Computed values

GGA-PBEsol run on LaFCl2 (space group C2/c), in the TbFCl2 lattice finished: softest optical mode frequency at q = 0 (negative if unstable) = 52.99 cm^-1
HSE run on Cd5OSe4 (space group I-4m2) (remark: without LO-TO splitting) finished: ω_max(Γ) = 323 cm^-1
DFT-LDA run on Ge2In2S5 (space group P-3m1) finished: softest optical mode frequency at q = 0 (negative if unstable) = 41.94 cm^-1
HSEsol run on TeO2 (space group Fdd2), under uniaxial strain of +2% in the [010] direction finished: calculated smallest valence-to-conduction band gap at the same k-point = 5.072 eV; vs lab value: unstrained TeO2 (alpha-TeO2 (paratellurite), P41212): smallest direct gap = 3.79 eV (powder, diffuse reflectance spectroscopy)
r2SCAN-L run on BaCaAg2Te2F2 (space group P4mm) finished: hole conductivity effective mass (directional harmonic mean) = 0.548 m_e
r²SCAN run on wurtzite CdSe, under biaxial strain of +1% in the (10-10) plane finished: unit cell dimension c = 7.149 Å, mass per unit volume = 5.457 g/cc, average nearest-neighbor distance ⟨d_NN⟩ = 2.659 Å, shortest bond length from Cd to its first coordination sphere = 2.659 Å, distance from Cd to its farthest first-shell neighbor = 2.672 Å, strain along the (10-10) plane normal = -1.117 %; vs lab value: unstrained CdSe (hexagonal, P63mc): density = 5.67 g/cm³; unstrained CdSe (wurtzite, P63mc): a = 4.299, c = 7.011 Å
PBEsol+D3(BJ) run on Be2Si2P3Sb (space group C2) finished: hole conductivity effective mass (directional harmonic mean) = 0.258 m_e
GGA-PBEsol run on ordered Mg0.75Hg0.25S (space group P-43m), under uniaxial strain of -1.5% in the [001] direction finished: energy difference ΔE with respect to the unstrained lattice = 0.425 meV per atom, σ_uniaxial (tensile > 0) = -0.379 GPa
GGA-PBEsol run on VTaRh6 (space group P4/mmm) finished: near-Fermi-level density of states (DOS, window half-width ≈ 0.2 eV) = 0.519 states/eV per atom, shear modulus (VRH average) = 171.4 GPa, VRH Young's modulus = 429.6 GPa, C11 = 543.9 GPa, C12 = 122.6 GPa, C13 = 206.2 GPa
r²SCAN run on rhombohedral LaGaO3 (space group R-3c), -3% uniaxial strain along [0001] finished: V/N = 11.6 Å³/atom; vs lab value: unstrained LaGaO3 (R-3c): volume = 11.91 Å³/atom (diffraction)
r²SCAN run on TiCu2 (space group Fd-3m) finished: V/N = 13.5 Å³/atom
WC run on Au3AgCu2 (space group P4/mmm), in the Pd3AgCu2 lattice finished: near-Fermi-level density of states (DOS, window half-width ≈ 0.2 eV) = 0.262 states/eV per atom
GGA-PBEsol run on MnF3 (space group Pm-3m) finished: softest optical mode frequency at q = 0 (negative if unstable) = 186.2 cm^-1
PET-OMat-S (machine-learned potential) run on CuTiGe (space group I4/mmm) finished: formation energy = -0.42 eV per atom
HSE run on FrNa2AsS4 (space group I-42m), under biaxial strain of +1.5% in the (100) plane finished: calculated electronic band gap = 3.29 eV
GGA-PBEsol run on Ti6NbMoC4 (space group R3m) finished: near-Fermi-level density of states (DOS, window half-width ≈ 0.4 eV) = 0.727 states/eV per atom, shear modulus (VRH average) = 42.17 GPa, VRH Young's modulus = 116.8 GPa, C11 = 286.0 GPa, C12 = 135.1 GPa, C13 = 89.67 GPa
DFT-LDA run on CsRbGeBr2Cl2 (space group I4mm) finished: CBM effective mass = 0.14 m_e
HSE run on SrCu3Zn2 (space group P6/mmm) (remark: doubtful: it includes the strain energy of another functional's geometry) finished: formation energy = -0.12 eV per atom
HSEsol run on La3Y3Zn3Mg2Al (space group Imm2) finished: V/N = 25.8 Å³/atom
r²SCAN run on CsRbHOCl (space group P1), -0.75% biaxial strain in the (001) plane (remark: without LO-TO splitting) finished: ω_max(Γ) = 3776 cm^-1
rVV10 run on Sn2S2SeTe (space group P3m1) finished: bulk modulus K = 32 GPa
LDA (VWN) run on ScZr3 (space group P-6m2), on the lattice of YZr3 finished: near-Fermi-level density of states (DOS, window half-width ≈ 0.2 eV) = 1.219 states/eV per atom, mean carrier speed at the Fermi energy = 2.128 10⁵ m/s
r²SCAN run on Mg5PdZn (space group P4/mmm) finished: near-Fermi-level density of states (DOS, window half-width ≈ 0.2 eV) = 0.364 states/eV per atom
r²SCAN run on Rb2PdO2 (space group Cmc21), in the K2PdO2 lattice finished: calculated smallest valence-to-conduction band gap at the same k-point = 1.702 eV
GGA-PBEsol run on In2Al (space group I4/mcm) finished: bulk resistivity at room temperature = 9.7 μΩ cm
r²SCAN run on BaIn2Ga2 (space group I4/mmm) (remark: without LO-TO splitting) finished: ω_max(Γ) = 208 cm^-1
MACE-MPA-0 (machine-learned potential) run on Rh4Pt (space group I4/m) finished: bulk modulus K = 279 GPa
mBEEF run on BeZnTe2 (space group R3m), under biaxial strain of +1.2% in the (0001) plane finished: energy difference ΔE with respect to the unstrained lattice = 3.652 meV per atom, mean biaxial stress (tension positive) = 1.616 GPa
HSE06+BSE run on La2O3 (space group R-3) finished: 589 nm refractive index with excitonic contributions included = 2.080; vs lab value: La2O3 (phase not stated): refractive index = 1.88 (at 525 nm, approximate, for 500-550 nm)
OFR2 run on LiLuNiSn (space group F-43m), under biaxial strain of -1% in the (001) plane finished: V/N = 16.1 Å³/atom
HSE run on RbCuSe (space group I4/mmm) finished: calculated smallest valence-to-conduction band gap at the same k-point = 2.327 eV, hole conductivity effective mass (directional harmonic mean) = 1.063 m_e
HSE run on HgIn2SnI4 (space group C2/m) (remark: doubtful) finished: hole conductivity effective mass (directional harmonic mean) = 0.388 m_e